## Bi2Se2Te (Immm)
r²SCAN results
atomic volume: 34.6 Å³/atom
expt.: Bi2Se2Te (R-3m): volume 29.43 Å³/atom (diffraction)

## CaSnTe2 (P1)
r²SCAN results
atomic volume: 32.7 Å³/atom

## Ta4GaC2P (P-6m2)
HSE06 results
atomic volume: 13.8 Å³/atom

## Ba2MgTe2F2 (P-4m2)
SevenNet-0 (machine-learned potential) results
atomic volume: 28.9 Å³/atom